DFT results

At the r2SCAN+rVV10 level, a (100) slab of Ge5Te7 (C2/m) (remark: perhaps lowered by a distortion) shows a surface energy σ of 0.23 J/m^2.
According to DFT-r2SCAN, Ag2InBO4 (I-4) has a ρ_calc of 6.77 g cm⁻³, a decomposition energy (negative if stable) of 165 meV/atom and a cohesive energy of the solid of 4.53 eV per atom.
According to DFT-r2SCAN, a (112) slab of Sn7WO16 (Immm) has a surface energy σ of 1.03 J/m^2.
According to DFT-r2SCAN, a (10-14) slab of alpha-NaFeO2-type SrHfN2 has an ionization potential of 2.93 eV.
At the DFT-r2SCAN level, a (110) slab of TiFe5 (Cmmm) shows a surface energy σ of 2.51 J/m^2.
According to DFT-r2SCAN, a neutral vacancy on the copper sublattice (V(Cu)) in CuCd2GaSe4 (Pmn2_1) has a change in total cell magnetization due to one vacancy of 0.00 μ_B.
At the DFT-r2SCAN level, TaCo47Ga16 (Fmm2) shows a ρ_calc of 9.09 g cm⁻³, a decomposition energy (negative if stable) of 20 meV/atom, a cohesive energy of the solid of 4.40 eV per atom and a DOS at E_F of 0.64 per eV per atom.
At the DFT-r2SCAN level, Cs3BaEu4Mo8O32 (F222) shows an average volume per atom of 16.1 Å³ per atom.
According to r2SCAN+rVV10, Sr2RuN2 (I4/mmm) has an elastic shear modulus of 40 GPa and an elastic modulus of 103 GPa.
According to r2SCAN+rVV10, Nd2CoSb4 (P-4m2) (remark: 4f moments left out) has a maximum local moment m_max of 1.54 μ_B, a magnetization of 0.00 T, an abs((N_↑ − N_↓)/(N_↑ + N_↓)) at E_F of 0.00 % and a magnetic energy difference ΔE = E_other − E_FM (lowest-energy other order) of -30 meV per magnetic atom.
At the r2SCAN+rVV10 level, a (10-14) slab of Sr3Sc2O6 (R-3c) (remark: about 1.2 eV more on a face of like energy) shows a semilocal IP of 4.13 eV and an electron affinity χ from a semilocal functional of 0.10 eV.
According to DFT-r2SCAN, In28Ga3AsO48 (P-1) has an elastic shear modulus of 66 GPa and an elastic modulus of 175 GPa.
According to HSE06 with spin-orbit coupling where it matters, over all directions, SmVO4 (I41/a) (remark: without spin-orbit coupling) has a CBM effective mass of 2.46 m_e.
According to r2SCAN+rVV10, byströmite (MgSb2O6) has a heat of formation of -2.02 eV per atom. In the lab, it shows a formation enthalpy of -1743 kJ/mol (bystromite (tetragonal), powder, 298.15 K, high-temperature oxide melt solution calorimetry).
According to DFT-r2SCAN, CuGaTeS (Cc) has an average volume per atom of 22.6 Å³ per atom.
At the PET-MAD, on structures that it relaxed and DFT didn't level, a (0001) slab of MgTi3Ni4 (R-3m) (remark: on the Ni side of (0001), next to Ni and Ti) shows a N2 dissociation final-state energy E_FS (adjacent fragments, ML potential energies and geometries) of -3.73 eV.